Simulation summary

hexagonal tricesium arsenide (space group P6₃cm) | HSEsol | volume per atom 45.5 Å3/atom; vs measured: volume = 46.77 Å³/atom (293 K, diffraction)
calcite-type FeBO3 (space group R-3c) | revPBE | volume per atom 9.4 Å3/atom; vs measured: volume = 8.95 Å³/atom (diffraction)
BaHgSe2 (space group Pmc21) | rev-vdW-DF2 | cell parameter a 4.387 Å | length of lattice vector b 14.931 Å | unit-cell edge length c 7.613 Å; vs measured: a = 4.358, b = 14.881, c = 7.59 Å (153 K, diffraction, on the paper's own axes)
monoclinic strontium magnesium tetrafluoride (space group P2₁) | r2SCAN+rVV10 | volume per atom 13.0 Å3/atom; vs measured: volume = 13.20 Å³/atom (150 K, diffraction)
matlockite-type lead bromide fluoride | HSEsol | B_0 46 GPa
scheelite strontium tungsten oxide (space group I4₁/a) | B3LYP | theoretical bandgap 6.36 eV
Mo (space group Im-3m) | revTPSS | B_0 282 GPa; vs measured: bulk modulus = 273 GPa (bcc, powder, 300 K, synchrotron XRD in diamond anvil cell)
celestine (strontium sulphate) | r2SCAN0 | cell parameter a 8.312 Å | length of lattice vector b 5.337 Å | unit-cell edge length c 6.847 Å; vs measured: a = 8.377, b = 5.35, c = 6.873 Å (diffraction, on the paper's own axes)
trigonal dilithium hexafluorozirconate | r²SCAN (remark: the highest of several in any direction) | zone-center LO phonon frequency 633 cm⁻¹
lithium calcium aluminium fluoride (LiCAF) | HSE06+D3 | cell parameter a 4.969 Å | unit-cell edge length c 9.606 Å; vs measured: a = 5, c = 9.65 Å (single crystal)
ZrI3 (space group Pmmn) | revPBE (remark: it relaxed far from the starting structure) | cell parameter a 6.763 Å | length of lattice vector b 17.097 Å | unit-cell edge length c 9.920 Å; vs measured: a = 6.679, b = 12.594, c = 7.292 Å (293 K, diffraction, on the paper's own axes)
xenotime terbium(III) phosphate | rev-vdW-DF2 | volume per atom 12.2 Å3/atom; vs measured: volume = 12.13 Å³/atom (diffraction)
tetragonal Hf₂Au (space group I4/mmm) | PBE+D3 | formation enthalpy -0.44 eV atom⁻¹
LiCrGe2O6 (space group P21/c) | optB88-vdW | formation enthalpy -2.00 eV atom⁻¹
tetragonal Zr₂Ga (space group I4/mcm) | r²SCAN | formation enthalpy -0.53 eV atom⁻¹; vs measured: formation enthalpy = -160.2 kJ/mol (powder, high-temperature direct synthesis calorimetry)
half-Heusler ZrCoSb | HSE06+D3 | B_0 171 GPa; vs measured: bulk modulus = 135 GPa
B1 columbium carbide | rev-vdW-DF2 | modulus of elasticity in shear (isotropic) 210 GPa | isotropic modulus of elasticity E 513 GPa | orientation-averaged Poisson's ratio 0.223 | elastic modulus C11 688 GPa | elastic modulus C12 119 GPa | elastic modulus C13 119 GPa; vs measured: shear modulus = 167 GPa (average shear modulus), Young's modulus = 580 GPa, Poisson's ratio = 0.229, C11 = 620 GPa (rock salt, single crystal), C12 = 200 GPa (rock salt, single crystal)
trigonal Mn₂ZnAs₂ (space group P-3m1), r2SCAN-optimized structure | HISS | theoretical bandgap 1.29 eV
beta-dipotassium sulfate | HSE06 | theoretical smallest valence-to-conduction band separation at the same k-point 7.14 eV
gadolinium orthoaluminate perovskite | HSEsol | cell parameter a 5.274 Å | length of lattice vector b 7.383 Å | unit-cell edge length c 5.202 Å; vs measured: a = 5.305, b = 7.449, c = 5.254 Å (295 K, diffraction, on the paper's own axes)
red bronze KMo₃O₉ (space group C2/m) | revTPSS | magnetic moment 0.00 μB/atom
cubic gadolinium hexaboride (space group Pm-3m) | rVV10 | formation enthalpy -0.46 eV atom⁻¹
cubic Laves phase LuIr₂ | HSE06 | cell parameter a 7.457 Å; vs measured: a = 7.443 Å (diffraction)
Ni2VGa (space group Fm-3m) | LDA | formation enthalpy -0.33 eV atom⁻¹